{"formula": "Y₃NiPd", "sg": "#12", "xc": "DFT-r2SCAN", "Pd quadrupolar coupling constant C_Q (absolute value) [MHz]": 142, "frequency of the uppermost Pd NQR line [MHz]": 42.1}
{"formula": "MgCuSi", "sg": "P4/nmm", "xc": "DFT-r2SCAN", "Cu quadrupolar coupling constant C_Q (absolute value) [MHz]": 1.69, "frequency of the uppermost Cu NQR line [MHz]": 0.847, "silicon electric field gradient (V_zz) [×10²¹ V/m²]": -1.35, "(V_xx − V_yy)/V_zz at the Si site": 0.00}
{"formula": "LaNb₂Ir₂", "sg": "#139", "xc": "DFT-r2SCAN", "Nb quadrupolar coupling constant C_Q (absolute value) [MHz]": 61.3, "frequency of the uppermost Nb NQR line [MHz]": 10.2}
{"formula": "jadeite (NaAlSi₂O₆)", "xc": "DFT-r2SCAN", "Al quadrupolar coupling constant C_Q (absolute value) [MHz]": 1.21, "frequency of the uppermost Al NQR line [MHz]": 0.324, "silicon electric field gradient (V_zz) [×10²¹ V/m²]": -3.24, "(V_xx − V_yy)/V_zz at the Si site": 0.20}
{"formula": "HfTiFe₂Co₂Al₂", "sg": "#115", "xc": "DFT-r2SCAN", "Co quadrupolar coupling constant C_Q (absolute value) [MHz]": 1.28, "frequency of the uppermost Co NQR line [MHz]": 0.274}
{"formula": "RbBaAsS₄", "sg": "#11", "xc": "r2SCAN+rVV10", "Ba quadrupolar coupling constant C_Q (absolute value) [MHz]": 43.0, "frequency of the uppermost Ba NQR line [MHz]": 21.5, "arsenic electric field gradient (V_zz) [×10²¹ V/m²]": 3.47, "(V_xx − V_yy)/V_zz at the As site": 0.10, "As quadrupolar coupling constant C_Q (absolute value) [MHz]": 26.1, "frequency of the uppermost As NQR line [MHz]": 13.1}
{"formula": "scheelite-type NH4ReO4", "sg": "I41/a", "experimental value": "quadrupole coupling = 110.62 MHz (for Re, for ¹⁸⁷Re, and dependent on temperature, at 291.8 K, by nuclear quadrupole and magnetic resonance, on a powder)", "xc": "r2SCAN+rVV10", "H quadrupolar coupling constant C_Q (absolute value) [MHz]": 0.195, "frequency of the uppermost H NQR line [MHz]": 0.147, "rhenium electric field gradient (V_zz) [×10²¹ V/m²]": 2.10, "(V_xx − V_yy)/V_zz at the Re site": 0.00, "Re quadrupolar coupling constant C_Q (absolute value) [MHz]": 98.7, "frequency of the uppermost Re NQR line [MHz]": 29.6}
{"formula": "ScHfRh", "sg": "#129", "xc": "DFT-r2SCAN", "Hf quadrupolar coupling constant C_Q (absolute value) [MHz]": 651, "frequency of the uppermost Hf NQR line [MHz]": 140, "rhodium electric field gradient (V_zz) [×10²¹ V/m²]": -0.73, "(V_xx − V_yy)/V_zz at the Rh site": 0.00}